## CaAl2Ge2O8 (P-3)
SCAN+rVV10 results
ΔEf: -2.75 eV/atom

## SnCd3Se2Te2 (Fmm2)
MACE-MPA-0 (machine-learned potential) results
volume per atom: 27.7 A^3/atom

## CuHg2AlTe4 (I-4)
GGA-PBEsol results
elastic tensor component C44: 26.12 GPa
isotropic Poisson ratio (VRH): 0.329
longitudinal wave velocity of the polycrystalline aggregate: 3.288 km s⁻¹
polycrystalline shear wave velocity: 1.660 km s⁻¹
Debye temperature (elastic): 177.6 K

## AlCa3 (Pm-3m)
PET-OMat-S (machine-learned potential) results
elastic tensor component C44: 22.31 GPa
isotropic Poisson ratio (VRH): 0.312

## K3InI4 (I4/mmm), +1% uniaxial strain along [100]
SevenNet-0 (machine-learned potential) results
volume per atom: 46.9 A^3/atom

## Ta3TiSi2 (Fmm2), +0.5% biaxial strain parallel to (001)
HSEsol results
DOS within ~0.2 eV of EF: 0.445 states/eV per atom
strain energy: 1.079 meV per atom
mean in-plane stress (negative in compression): 2.253 GPa

## GeTiO4 (Cmmm)
SevenNet-0 (machine-learned potential) results
ΔEf: -2.36 eV/atom

## CsAsN2 (Fd-3m)
HSE results
remark: doubtful: two programs disagree under PBEsol; without LO-TO splitting
highest-frequency Γ mode without LO–TO splitting: 1147 1/cm

## Te3SeO8 (C2), P = 4 GPa
r²SCAN results
volume per atom: 13.6 A^3/atom
measured: Te3SeO8 (P-1) at ambient pressure: volume 14.64 Å³/atom (diffraction)

## LiFeHf2O6 (R3)
HSE results
remark: doubtful: the result may have an error that comes from the set-up or the analysis
first-shell ⟨d⟩ at the Hf site: 2.066 Å

## Nb4CN3 (P2/m)
HSE12 results
DOS within ~0.2 eV of EF: 0.253 states/eV per atom

## KGaTe2 (I4/mcm)
GGA-PBEsol results
remark: without LO-TO splitting
highest-frequency Γ mode without LO–TO splitting: 223 1/cm